Computed values

trigonal Eu2Ir6Rh6P7 (P-3)
functional: PBE+U
volume: 15.0 Å³ per atom

breithauptite (nickel antimonide) (P63/mmc)
functional: SevenNet-l3i5 (machine-learned potential)
volume: 17.5 Å³ per atom
measured: volume = 17.28 Å³/atom (diffraction)

wurtzite gallium arsenide
functional: SCAN
volume: 22.7 Å³ per atom
measured: GaAs (F-43m): volume = 22.59 Å³/atom (diffraction)

triclinic In5NP3As (P1), Cm order
functional: PET-OMat-S (machine-learned potential)
volume: 24.6 Å³ per atom

trigonal Te (P3121)
functional: PBEsol+D3
volume: 31.7 Å³ per atom
measured: volume = 33.77 Å³/atom (diffraction)

B2NAs (P-6m2)
functional: r2SCAN+rVV10
volume: 13.5 Å³ per atom

MgZnO2 (Cm)
functional: rigid-ion Morse (force field)
volume: 11.8 Å³ per atom

rhombohedral ferric oxide (R-3c), +1% uniaxial strain along [1-100]
functional: PBE
volume: 8.8 Å³ per atom
measured: unstrained Fe2O3 (R-3c): volume = 10.09 Å³/atom (diffraction)

rock-salt PbTe (Fm-3m), at 1.5 GPa
functional: GFN1-xTB (tight binding)
volume: 29.7 Å³ per atom
measured: PbTe (Fm-3m) at ambient pressure: volume = 33.36 Å³/atom (120 K, diffraction)

orthorhombic BaSrZr2O6 (Amm2)
functional: rigid-ion Morse (force field)
remark: doubtful
volume: 14.6 Å³ per atom

YGa3 (Pm-3m)
functional: PBEsol
volume: 18.7 Å³ per atom

tetragonal H4GaNF4 (I4/mcm)
functional: LDA
volume: 8.3 Å³ per atom

orthorhombic Tl2OsCl3Br3 (Fmm2)
functional: PBEsol
volume: 26.7 Å³ per atom

cubic Rb3MoI6 (Fm-3m), at 15 GPa
functional: PBEsol
volume: 31.0 Å³ per atom

hexagonal close-packed lutetium, at 2 GPa
functional: vdW-DF2
volume: 28.8 Å³ per atom
measured: Lu (P63/mmc) at ambient pressure: volume = 29.69 Å³/atom (diffraction)

SnAsGe2 (Pmm2), at 2 GPa
functional: PBEsol
volume: 20.3 Å³ per atom

monoclinic Sc4AlN5 (C2/m), +3% biaxial strain in the (010) plane
functional: PBE
volume: 11.5 Å³ per atom

NbAs (I41md)
functional: LDA
volume: 16.8 Å³ per atom
measured: volume = 17.39 Å³/atom (diffraction)

Cr3Ga (Pm-3n)
functional: PBEsol
volume: 11.7 Å³ per atom
measured: volume = 12.58 Å³/atom (diffraction)

monoclinic Cd4SeTe3 (Cm), -2.4% biaxial strain in the (100) plane
functional: Stillinger-Weber (force field)
volume: 31.3 Å³ per atom

rocksalt tin monosulfide
functional: LDA
volume: 23.1 Å³ per atom
measured: volume = 24.39 Å³/atom (diffraction)

monoclinic FeCoPt (C2/m), +2% biaxial strain in the (100) plane
functional: LDA
volume: 12.4 Å³ per atom

orthorhombic AuCu2Cl3 (Cmc21)
functional: SevenNet-0 (machine-learned potential)
remark: doubtful: it relaxed to a cell whose proportions differ from the given one's by over 8%
volume: 21.2 Å³ per atom

monoclinic Pt2IrNiSi4 (Pm), +3% uniaxial strain along [001]
functional: PBE
volume: 14.6 Å³ per atom

trigonal Pb3SnTi2O9 (P-3m1)
functional: SevenNet-l3i5 (machine-learned potential)
volume: 13.2 Å³ per atom

InSn3 (Fm-3m)
functional: PET-MAD-S 1.6 (machine-learned potential)
volume: 26.5 Å³ per atom

CoZnO2 (P3m1), -2% biaxial strain in the (0001) plane
functional: PET-OMat-S (machine-learned potential)
remark: not the ground state
volume: 12.1 Å³ per atom

monoclinic zirconium tetrachloride (P2/c), at 6 GPa
functional: r2SCAN+D3(BJ)
volume: 22.2 Å³ per atom
measured: ZrCl4 (P2/c) at ambient pressure: volume = 27.82 Å³/atom (diffraction)

zincblende cadmium selenide
functional: r2SCAN
volume: 28.9 Å³ per atom
measured: CdSe (P63mc): volume = 28.05 Å³/atom (diffraction)

S (P3121)
functional: PBE
remark: doubtful
volume: 34.0 Å³ per atom
measured: S (Fddd): volume = 25.76 Å³/atom (298 K, diffraction)

TiPtSiGe (Pmn21), +1% uniaxial strain along [100]
functional: PBE
volume: 16.2 Å³ per atom

cubic Nb3Fe20B6 (Fm-3m)
functional: PBE
volume: 10.6 Å³ per atom